Calculated properties

When Al3Ag2Y (space group P6/mmm, No. 191) (in the YNi2Al3 lattice) is calculated with MS2, the DOS near EF (about ±0.4 eV) is 0.353 states/eV per atom.

When Sn2SiC (space group R3m) is calculated with r²SCAN+rVV10, the DOS near EF (about ±0.2 eV) is 0.411 states/eV per atom and the Fermi-surface average of vF is 7.288 10⁵ m/s.

When a freestanding sheet of Sn2ZnO3 is calculated with HSE06, the calculated bandgap is 2.97 eV.

When CoIrGe (space group P63/mmc, No. 194) (at p = 3 GPa) is calculated with optB88-vdW, the DOS near EF (about ±0.2 eV) is 0.685 states/eV per atom.

We ran PBE+U on CdGeFe2O5 (space group P21/m, No. 11) and found that its highest spin moment of any atom is 3.760 μB.

When Ti11MgSi8 (space group P4/m, No. 83) ((001) biaxial strain, ε = -0.8%) is calculated with PBE, the DOS near EF (about ±0.4 eV) is 0.750 states/eV per atom, the energy relative to the unstrained structure is 1.893 meV per atom and the mean in-plane stress σ∥ (positive = tensile) is -2.041 GPa.

We ran r2SCAN on VMoTiN3 (space group Imm2, No. 44) and found that its formation energy from the elements is -1.13 eV atom⁻¹.

We ran r2SCAN on MoW7 (space group C2/m, No. 12) ((001) biaxial strain, ε = +2.4%) and found that its longest W bond length in the first coordination shell is 2.807 Å and its εzz (z normal to the (001) plane) is -1.855 %.

We ran PBE on HfWSiPd (space group Pmmm, No. 47) (remark: without LO-TO splitting) and found that its ω_max(Γ) is 266 cm⁻¹.

When Sn6S3Se2Te (space group P2/m, No. 10) is calculated with PBEsol, the formation energy from the elements is -0.39 eV atom⁻¹.

When Co3HfC2 (space group P6/mmm, No. 191) (in the HfCo3B2 lattice) is calculated with PBE, the DOS near EF (about ±0.2 eV) is 0.677 states/eV per atom and the highest spin moment of any atom is 0.000 μB.

We ran r2SCAN on PdCo3 (space group Pmmm, No. 47) and found that its magnetic moment per atom is 1.50 μB/atom.

When Ni2PtFe (space group Pmm2, No. 25) is calculated with MACE-MPA-0 (machine-learned potential), the lowest zone-center optical phonon frequency (negative if imaginary) is 96.96 cm⁻¹.

When CaF2 (space group Fm-3m) (-0.5% biaxial strain in the (111) plane) is calculated with r2SCAN, the ε(0) is 7.2. As measured, unstrained CaF2 (fluorite, Fm-3m) has a static permittivity of 6.76 (at 1 MHz).

We ran PET-OMat-S (machine-learned potential) on Ni6MnO8 (space group R-3m) and found that its atomic volume is 10.0 Å³/atom. When Ni6MnO8 (Fm-3m) is measured, the volume is 9.60 Å³/atom (diffraction).

We ran SevenNet-l3i5 (machine-learned potential) on ZrSc2As2S2 (space group Pmmm, No. 47) and found that its formation energy from the elements is -1.34 eV atom⁻¹.

We ran PBEsol on Fe3Se4 (space group C2/m) (spins alternating (010) planes) and found that its atomic volume is 15.0 Å³/atom. As measured, Fe3Se4 (C2/m) has a volume of 17.70 Å³/atom (diffraction).

We ran PBE on VSe2 (space group P-3m1, No. 164) (remark: not the ground state; doubtful) and found that its magnetic moment per atom is 0.10 μB/atom.

We ran GW (G0W0 from PBE) on Al2SeS (space group P-6m2) and found that its calculated bandgap is 2.19 eV.

When ZnSiO3 (space group R32) (+2.4% uniaxial strain along [0001]) is calculated with PBE, the ⟨ε⊥⟩ is -0.427 %.

We ran SevenNet-l3i5 (machine-learned potential) on AlGaIn2As4 (space group P-4m2, No. 115) and found that its formation energy from the elements is -0.32 eV atom⁻¹.

We ran AM05 on Al2GeSiO7 (space group Cm, No. 8) (remark: doubtful) and found that its harmonic mean of the directional hole effective masses is 1.931 m_0.

We ran PBE+U on V4YGd3O16 (space group C222, No. 21) and found that its magnetic moment per atom is 0.88 μB/atom.

When Ga2O3 (space group R-3) (+1.2% uniaxial strain along [0001]) is calculated with PBEsol, the energy relative to the unstrained structure is 0.978 meV per atom and the uniaxial stress σ (positive in tension) is 2.669 GPa.